Calculated properties

| crystal | space group | case | observed | method | remark | result |
|---|---|---|---|---|---|---|
| polar Pca2₁ phase of HfO2 with 6.25 cat.% Ti | - | (111)-oriented film at +1% biaxial strain, single Hf30Ti2O64 special quasirandom structure | - | r²SCAN+rVV10 | not checked against measurements | lattice constant a 5.253 Å; lattice constant b 5.016 Å; lattice constant c 5.043 Å |
| cation-codoped polar orthorhombic ZrO2 containing Sr (3.12% of cation sites) and Mo (3.12% of cation sites) | - | stress-free, Zr30SrMoO64 SQS supercell, one configuration | - | LDA | not checked against measurements | lattice constant a 5.222 Å; lattice constant b 5.028 Å; lattice constant c 5.046 Å |
| polar orthorhombic (Pca21) ZrO2 with Lu on 6.25% of the cation sites and compensating vacancies on 1.56% of the O sites | - | (001)-oriented film at 0% biaxial strain, single Zr30Lu2O63 special quasirandom structure | - | r²SCAN+rVV10 | not checked against measurements | lattice constant a 5.274 Å; lattice constant b 5.071 Å; lattice constant c 5.106 Å |
| iron | Im-3m | - | a = 2.86 Å (bcc, 298 K) | r²SCAN | - | lattice constant a 2.862 Å |
| polar orthorhombic (Pca21) Hf0.75Zr0.25O2 with La on 12.5% of the cation sites and compensating vacancies on 3.12% of the O sites | - | stress-free, Hf21Zr7La4O62 SQS supercell, one configuration | - | PBEsol | not checked against measurements | lattice constant a 5.274 Å; lattice constant b 5.098 Å; lattice constant c 5.143 Å |
| wurtzite AlN with Zn on 8.33% of the cation sites and Hf on 8.33% of the cation sites | - | (0001) film at -2% biaxial strain, one quasi-random Al40Zn4Hf4N48 cell | - | r²SCAN+rVV10 | not checked against measurements | lattice constant a 3.098 Å; lattice constant c 5.077 Å |
| Pd3TlH | Pm-3m | - | a = 4.063 Å (X-ray and neutron powder diffraction) | r²SCAN | - | lattice constant a 4.092 Å |
| polar Pca2₁ phase of HfO2 with 75 cat.% Zr | - | stress-free, Zr24Hf8O64 SQS supercell, one configuration | - | r²SCAN | - | lattice constant a 5.277 Å; lattice constant b 5.061 Å; lattice constant c 5.088 Å |
| anatase TiO2:Al (2 Al replacing Ti, 1 O vacancy, 8-formula-unit cell) | - | lowest arrangement found, (001) film at +2% biaxial strain, space group P-1, the ideal anatase cell's axes a ≤ b | - | LDA | not checked against measurements | lattice constant a 3.460 Å; lattice constant b 3.649 Å; lattice constant c 10.095 Å; volume per formula unit 31.12 Å³; largest deviation of a cell angle from 90° 12.0 degrees |
| wz-AlN:Zn,Ti with 12.5% Zn and 12.5% Ti as percentages of all cation sites | - | stress-free, Al36Zn6Ti6N48 SQS supercell, one configuration | - | r²SCAN+rVV10 | not checked against measurements | lattice constant a 3.153 Å; lattice constant c 5.002 Å |
| Y5Al3C4 | P4/mbm | - | a = 10.844, c = 3.523 Å (single crystal, single-crystal diffraction) | r²SCAN | - | lattice constant a 10.908 Å; lattice constant c 3.512 Å |
| polar orthorhombic Hf0.5Zr0.5O2 whose cation sites are 6.25% Al and 3.12% Ce, with 1.56% of the O sites vacant to compensate | - | stress-free, Zr15Hf14Al2CeO63 SQS supercell, one configuration | - | HSE06 | not checked against measurements | lattice constant a 5.257 Å; lattice constant b 5.038 Å; lattice constant c 5.059 Å |
| polar orthorhombic (Pca21) ZrO2 with Lu on 12.5% of the cation sites and compensating vacancies on 3.12% of the O sites | - | stress-free, Zr28Lu4O62 SQS supercell, one configuration | - | LDA | not checked against measurements | lattice constant a 5.192 Å; lattice constant b 5.053 Å; lattice constant c 5.070 Å |
| ZnO in the flat-layer P6_3/mmc-type hexagonal structure (planarity imposed), with Li on 8.33% and In on 8.33% of cation sites | - | stress-free, Zn40Li4In4O48 SQS supercell, one configuration | - | r²SCAN | not checked against measurements | lattice constant a 3.441 Å; lattice constant c 4.493 Å |
| wurtzite AlN with 33.3% Ga on the cation sublattice | - | stress-free, Al32Ga16N48 SQS supercell, one configuration | - | r²SCAN+rVV10 | - | lattice constant a 3.126 Å; lattice constant c 5.048 Å |
| cubic rocksalt (B1) GaN with zinc and zirconium substituting 4.17% and 4.17% of the cations, respectively | - | stress-free, Ga44Zn2Zr2N48 SQS supercell, one configuration | - | r²SCAN | not checked against measurements | lattice constant a 4.246 Å |